- orthorhombic Co2 Cu3 [Immm], (001)-oriented surface, film 12.6 angstroms in thickness: MACE-MPA-0 (machine-learned potential) surface energy 2.9 J/m2
- NiHgAl4 [R-3m], (11-20) surface, 6.2 Å film: GGA-PBEsol calculated band gap 0.0 eV
- B20 MnSi, (001)-oriented surface, film 9.0 angstroms in thickness: RPBE calculated band gap 0.0 eV; vs measured: bulk MnSi (P213): band gap 0 eV (a metal, no gap)
- BiSbS3 [P21/m], sheet, 2 layers: DFT-LDA electron affinity 5.5 eV
- monoclinic Pt3 S2 Se6 Sn1 [P2/m]: PBE+D3(BJ) density of states within about 0.4 eV of the Fermi level 0.149 states/eV per atom
- TaWN2 [Pmm2], Bi substituting for Ta (site 2 of 2), 1 in 6: r²SCAN substitution energy 6.4 eV
- tetragonal Bi1 O2 Te1 Y1 [I4mm], (100)-oriented surface, film 3.9 angstroms in thickness: GGA-PBEsol ionization energy 4.5 eV
- orthorhombic Ag1 Ga1 S1 Se1 [I2_12_12_1]: rSCAN (remark: doubtful: it includes the strain energy of another functional's geometry) energy of mixing from AgGaS2 and AgGaSe2 in the I-42d structure 4.886 meV/atom
- 3R-NbS2, atomically thin sheet, 3 layers thick: PBE+D3(BJ) cleavage energy 0.6 J/m2
- tetragonal Al1 B2 N3 [I-4m2], (100)-oriented surface, film 4.1 angstroms in thickness: GGA-PBEsol surface energy 2.6 J/m2
- C14 ScMn2 [P6_3/mmc]: GGA-PBEsol lattice constant a 4.828 Å, lattice constant c 7.936 Å, density 6.420 g/cm³, mean distance to the nearest neighbour 2.527 Å, shortest distance between two atoms 2.352 Å; vs measured: a = 5.03, c = 8.19 Å (MgZn2 type (C14))
- monoclinic Al6 Ni2 Ta1 Ti3 [P2/m]: GGA-PBE density of states within about 0.4 eV of the Fermi level 0.590 states/eV per atom
- trigonal Pb2 S3 Sn1 [P-3m1], Au-for-Pb substitution (Au_{Pb}), 1 out of 8: GGA-PBE substitution energy 1.8 eV
- BiSbTe3, sheet: revPBE electron affinity 4.3 eV
- L10 AgAu [P4/mmm], (101)-oriented surface, film 9.6 angstroms in thickness: PET-OMat-S (machine-learned potential) surface energy 0.7 J/m2
- 2H β-GaSe, atomically thin sheet, 1L: HSE06@PBE ionization energy 6.2 eV; vs measured: GaSe (P-6m2): ionisation energy 5.4 eV (ultraviolet photoemission in ultrahigh vacuum)
- triclinic O2 Si1 [P1]: GGA-PBEsol calculated widest gap near the Fermi level 5.735 eV, calculated gap between filled and empty levels 5.735 eV; vs measured: O2 Si1 (phase not stated): band gap 9.0 eV (300 K)
- orthorhombic Ni1 Sn1 [Pnma], (001)-oriented surface, film 8.7 angstroms in thickness: DFT-LDA work function 4.4 eV
- orthorhombic O3 Pd1 Sr2 [Immm], (100)-oriented surface, film 3.6 angstroms in thickness: GGA-PBE ionization energy 1.7 eV
- TaNbAsP [Imm2], (010) surface, 5.1 Å film: GGA-PBEsol surface energy 2.9 J/m2
- trigonal C1 O4 Si1 [P321]: GGA-PBE (remark: doubtful) mean electron effective mass 0.77 m_e
- CdI2-type SnSe2: PBEsol+D3(BJ) hole mass (harmonic mean over directions) 0.920 m_e
- cubic Cd3 S4 Zn1 [P-43m], neutral Cd vacancy (V_{Cd}), supercell of 32 atoms: GGA-PBE (remark: doubtful: the moment doesn't fit the electron count, so bands are partly filled on this k-mesh) net spin moment of the cell 0.886 μB, largest spin moment on one atom 0.094 μB
- rhombohedral Al1 In1 O3 [R3c], (11-20)-oriented surface, film 5.2 angstroms in thickness: SevenNet-l3i5 (machine-learned potential) surface energy 1.1 J/m2